DFT results

Formula & Space group & Case & Method & Mean atomic volume [Å³/atom] & measured \\
\hline
B$_2$PN & P-4m2 & at 2 GPa & DFT-PBEsol & 8.5 & - \\
GaInN$_2$ & P3m1 & P3m1 order with 25% unlike pairs & DFT (LDA) & 13.1 & - \\
K$_5$ClBr$_4$ & I4/mmm & - & DFT-PBE & 36.8 & - \\
rhombohedral KIO3 & R3m & started as R3 & DFT-r2SCAN & 17.6 & KIO3 (P1): volume 17.78 Å³/atom (diffraction) \\
Al$_2$GaN$_3$ & P3m1 & - & CHGNet 0.3.0 (machine-learned potential) & 11.0 & - \\
Ni$_3$Co & R-3m & - & DFT-PBEsol & 10.4 & - \\
Ga$_2$MgGeN$_4$ & I-4 & +3% biaxial strain in the (110) plane & DFT-PBEsol & 12.1 & - \\
WOS & Cmmm & +2% uniaxial strain along [100] & DFT-PBE & 14.7 & - \\
TiTaAlC & P63mc & - & DFT-r2SCAN & 14.0 & - \\
SrLi$_4$P$_2$ & R-3m & - & DFT (LDA) & 16.8 & - \\
cubic perovskite cesium lead tribromide & - & - & SevenNet-l3i5 (machine-learned potential) & 43.5 & volume 40.45 Å³/atom (diffraction) \\
Sc$_2$O$_3$ (scandium(III) oxide) & P-3m1 & - & DFT-PBEsol & 10.8 & Sc2O3 (Ia-3): volume 11.80 Å³/atom (diffraction) \\
Sc$_2$AsPO$_8$ & I-4m2 & - & PET-OMat-S (machine-learned potential) & 11.4 & - \\
cubic tricesium hexafluoroaluminate & - & -1% uniaxial strain along [110] & DFT-PBEsol & 19.6 & unstrained Cs3AlF6 (Fm-3m): volume 20.26 Å³/atom (diffraction) \\
TaP (tantalum monophosphide) & I4$_1$md & - & WC & 15.6 & - \\
Ag$_2$Se (silver(I) selenide) & I4/mmm & +1% biaxial strain in the (001) plane & DFT-PBE & 22.3 & unstrained Ag2Se (P212121): volume 19.80 Å³/atom (diffraction) \\